{"formula": "trigonal W₃S₅Se", "sg": "P3m1", "xc": "rVV10", "B0 [GPa]": 59}
{"formula": "tetragonal ordered Ga₀.₆Al₀.₄N", "sg": "I4̄m2", "case": "at 2 gigapascals", "xc": "DFT-PBEsol", "remark": "without LO-TO splitting", "ω_max(Γ) [1/cm]": 786}
{"formula": "CdO", "sg": "Fm-3m", "xc": "DFT-r2SCAN", "average volume per atom [Å3/atom]": 13.0, "lab value": "volume 12.94 Å³/atom (diffraction)"}
{"formula": "SnSi4Ge2C", "sg": "Pm", "xc": "DFT-HSE06", "E_f [eV per atom]": 0.30}
{"formula": "hexagonal Ru₃Sb", "sg": "P6₃/mmc", "xc": "r2SCAN+D3(BJ)+SOC", "average volume per atom [Å3/atom]": 14.9}
{"formula": "tetragonal NiRuW₂", "sg": "I4/mmm", "xc": "DFT-r2SCAN", "DOS within ~0.2 eV of EF [states/eV per atom]": 0.441, "average band velocity magnitude at EF [10⁵ m/s]": 6.679, "Drude plasma energy ħω_p averaged over directions [eV]": 6.378, "bare in-plane plasma frequency ωp,ab [eV]": 6.689, "intraband plasma energy for polarisation parallel to the c axis [eV]": 5.705, "orientation-averaged ρλ product [10⁻¹⁶ Ω m²]": 8.959}
{"formula": "rhombohedral TlBiF₆", "sg": "R3̄", "case": "(101̄0) plane strained biaxially by +1.2%", "xc": "DFT-PBEsol", "static relative permittivity": 9.5}
{"formula": "rhombohedral NbAu₃Se₃Te", "sg": "R3m", "xc": "PET-OMAD-S (machine-learned potential)", "GH [GPa]": 13.10, "Young's modulus E in the Hill approximation [GPa]": 34.18, "elastic stiffness constant C11 [GPa]": 44.64, "elastic stiffness constant C12 [GPa]": 21.71, "elastic stiffness constant C13 [GPa]": 21.42, "elastic stiffness constant C33 [GPa]": 44.44}
{"formula": "hexagonal Ca₃BSbO₃", "sg": "P6₃/mmc", "xc": "DFT-r2SCAN", "lattice parameter a [Å]": 5.132, "c-axis lattice parameter [Å]": 12.78, "density ρ [g/cc]": 3.427, "average nearest-neighbor distance [Å]": 1.997}
{"formula": "Be2CdZnTe2Se2", "sg": "Pmm2", "xc": "DFT-PBEsol", "softest optical mode frequency at q = 0 (negative if unstable) [1/cm]": 52.62}
{"formula": "tetragonal AlGaAu₂Ca", "sg": "I4̄m2", "xc": "DFT-PBEsol", "E_f [eV per atom]": -0.61}
{"formula": "cubic AlNaRbCsH₆", "sg": "F4̄3m", "case": "(001) plane strained biaxially by +1%", "xc": "AM05", "average volume per atom [Å3/atom]": 15.2}
{"formula": "Ir4Ni", "sg": "R-3m", "case": "-3% biaxial strain in the (0001) plane", "xc": "PET-OMat-S (machine-learned potential)", "average volume per atom [Å3/atom]": 13.3}
{"formula": "Ta4ON", "sg": "I-4m2", "xc": "DFT-PBEsol", "resistivity–mean free path product in the basal plane [10⁻¹⁶ Ω m²]": 11.72, "ρλ product along [001] [10⁻¹⁶ Ω m²]": 11.71, "Poisson's ratio (Voigt–Reuss–Hill average)": 0.301, "polycrystalline longitudinal elastic wave velocity vl [km/s]": 5.296, "transverse wave speed cT in a polycrystalline solid [km/s]": 2.826, "elastic Debye temperature θD [K]": 399.9}
{"formula": "cubic Zn₂TiMg", "sg": "Fm3̄m", "xc": "PBEsol+DMFT", "largest long-lived d-shell local moment in the paramagnetic state [Bohr magnetons]": 0.353, "maximum equal-time d-shell moment [Bohr magnetons]": 1.857, "quasiparticle mass enhancement": 1.287}
{"formula": "orthorhombic InSnNi", "sg": "Imma", "xc": "DFT-PBEsol", "DOS within ~0.2 eV of EF [states/eV per atom]": 0.471, "Drude plasma energy ħω_p averaged over directions [eV]": 6.054, "orientation-averaged ρλ product [10⁻¹⁶ Ω m²]": 10.99}